DFT results

DFT (PBE) predicts that tetragonal NbCr3Rh2C (space group I-42d) has a volume of 13 Å³/atom.
GFN1-xTB (tight binding) gives In3PAs2 (space group P3m1) a volume of 28 Å³/atom.
DFT-LDA predicts that monoclinic CdMg2ZnS3Se (space group Cm) (-2.4% (001) biaxial strain) has a volume of 22 Å³/atom.
Vashishta (force field) predicts that InP (-1.5% (001) biaxial strain) has a volume of 25 Å³/atom. When unstrained InP (F-43m) is measured, the volume is 25.03 Å³/atom (diffraction).
MACE-MPA-0 (machine-learned potential) gives hexagonal InAlN2 (space group P-6m2) a volume of 13 Å³/atom.
r2SCAN meta-GGA gives tetragonal In2AlAs3 (space group I-4m2) (-2.4% (110) biaxial strain) a volume of 26 Å³/atom.
PET-OMat-S (machine-learned potential) gives Cd5STe4 (space group R3m) (-1.6% uniaxial strain along [11-20]) a volume of 34 Å³/atom.
GFN1-xTB (tight binding) predicts that dhcp Cu has a volume of 14 Å³/atom. As measured, Cu (Fm-3m) has a volume of 11.81 Å³/atom (diffraction).
SevenNet-0 (machine-learned potential) predicts that orthorhombic Cu2FeSiTe4 (space group Fmm2) (+0.8% (001) biaxial strain) has a volume of 27 Å³/atom.
AM05 predicts that cubic In3GaAs4 (space group P-43m) has a volume of 27 Å³/atom.
MACE-MPA-0 (machine-learned potential) predicts that rock-salt CaTe has a volume of 33 Å³/atom. When it is measured, the volume is 31.93 Å³/atom (diffraction).
DFT (PBE) predicts that orthorhombic HfNbC2 (space group Fmmm) has a volume of 12 Å³/atom.
DFT (PBE) predicts that orthorhombic Na2La2O3Se (space group Imm2) has a volume of 22 Å³/atom.
PET-OMAD-S (machine-learned potential) predicts that rhombohedral LaScBiAlO6 (space group R3) has a volume of 13 Å³/atom.
r2SCAN meta-GGA gives orthorhombic Mo2P3F3 (space group Cmmm) a volume of 20 Å³/atom.
SevenNet-0 (machine-learned potential) gives rhombohedral Er2CuAl3 (space group R-3m) (under uniaxial strain of +0.8% in the [0001] direction) a volume of 19 Å³/atom.
vdW-DF-C09 predicts that orthorhombic MoS3 (space group Imma) has a volume of 19 Å³/atom.
DFT (PBEsol) predicts that cubic Mg2OsH6 (space group Fm-3m) (-1.5% (111) biaxial strain) has a volume of 8 Å³/atom.
rigid-ion Morse (force field) gives trigonal SnGeSi2O8 (space group P3) (4 GPa) a volume of 18 Å³/atom.
DFT (PBE) gives vesignieite BaH2Cu3V2O10 (space group C2/m) a volume of 12 Å³/atom. When BaH2Cu3V2O10 (C2/m) is measured, the volume is 11.64 Å³/atom (diffraction).
optB86b-vdW gives rock-salt LiCl (space group Fm-3m) a volume of 17 Å³/atom. Measurements on LiCl (Fm-3m) find a volume of 17.00 Å³/atom (diffraction).
DFT (PBEsol) gives orthorhombic Zr3HfO8 (space group Amm2) (+0.75% (001) biaxial strain) a volume of 11 Å³/atom.
MACE-MPA-0 (machine-learned potential) gives hexagonal InSn (space group P63/mmc) (+0.5% (11-20) biaxial strain) a volume of 30 Å³/atom.
DFT (PBEsol) predicts that rhombohedral Co4GeSi3 (space group R3) has a volume of 11 Å³/atom.
CHGNet 0.3.0 (machine-learned potential) gives orthorhombic TiMo2NbO8 (space group Immm) (remark: doubtful: it relaxed to a cell whose proportions differ from the given one's by over 8%) a volume of 12 Å³/atom.
DFT (PBE) predicts that cubic ScLaCrGa6 (space group F-43m) has a volume of 19 Å³/atom.
DFT (PBE) predicts that trigonal YbReMnSb2 (space group P3m1) has a volume of 23 Å³/atom.
DFT (PBE) gives monoclinic ScSb3Se3Te3 (space group Cm) a volume of 33 Å³/atom.
PBE+D3(BJ) gives monoclinic SbGaSe2Te (space group Cm) (-1% (100) biaxial strain) a volume of 25 Å³/atom.
r2SCAN+rVV10 gives rhombohedral GeSb2S4 (space group R3m) (under uniaxial strain of -1% in the [0001] direction) a volume of 23 Å³/atom.
MACE-MPA-0+D3(BJ) (machine-learned potential) gives tetragonal HfTi2O6 (space group I4/mmm) a volume of 10 Å³/atom.
PBE+D3(BJ) gives β-GaS (space group P63/mmc) (+1.5% uniaxial strain along [1-100]) a volume of 22 Å³/atom. Measurements on unstrained GaS (P63/mmc) find a volume of 21.57 Å³/atom (diffraction).